{"formula": "Z-phase TaCrN", "sg": "P4/nmm", "xc": "DFT-HSE06", "remark": "doubtful: it includes the strain energy of another functional's geometry", "formation enthalpy [eV/atom]": -0.56}
{"formula": "RuPt₃Al₄", "sg": "P4/mmm", "xc": "RPA@r2SCAN", "formation enthalpy [eV/atom]": -0.94}
{"formula": "C₁₄H₁₂N₂O₄", "sg": "P-1", "case": "under biaxial strain of +0.8% in the (001) plane", "xc": "HSE06+D3", "average volume per atom [Å^3/atom]": 9.5, "observed": "unstrained C14H12N2O4 (P-1): volume = 9.71 Å³/atom (173 K, diffraction)"}
{"formula": "W₄CoRhAl₆", "sg": "P-3m1", "xc": "DFT (LDA)", "density of states within about 0.4 eV of the Fermi energy [states/eV per atom]": 0.467}
{"formula": "C₄H₁₂Br₄FeP", "sg": "F-43m", "case": "under biaxial strain of +1% in the (001) plane", "xc": "HSE06+D3", "average volume per atom [Å^3/atom]": 15.9}
{"formula": "Sr₂ZrO₂Se₂", "sg": "I4/mmm", "xc": "DFT-PBEsol", "n(193 nm)": 2.233, "Im(ñ) at 193 nm": 1.829, "long-wavelength refractive index n∞ averaged over polarisation directions": 2.541}
{"formula": "BaCoCu₂", "sg": "R-3m", "xc": "PET-OMat-S (machine-learned potential)", "elastic stiffness c44 [GPa]": 5.21, "polycrystalline Poisson's ratio ν (Hill average)": 0.342}
{"formula": "HfIrCu", "sg": "Cmcm", "xc": "OFR2", "density of states within about 0.2 eV of the Fermi energy [states/eV per atom]": 0.570}
{"formula": "beta-oxygen", "sg": "R-3m", "xc": "r2SCAN+rVV10", "remark": "doubtful", "electron effective mass m* [m0]": 2.73}
{"formula": "Ag₄AuSnSb₂", "sg": "P-4m2", "xc": "DFT-PBEsol", "density of states within about 0.2 eV of the Fermi energy [states/eV per atom]": 0.318}
{"formula": "SnPbCd₂Br₄I₄", "sg": "P-1", "xc": "DFT (LDA)", "calculated bandgap [eV]": 1.85}
{"formula": "LaLuAl₂O₆", "sg": "P4/mmm", "xc": "SevenNet-l3i5 (machine-learned potential)", "remark": "without LO-TO splitting", "highest optical phonon frequency at Γ [cm^-1]": 768}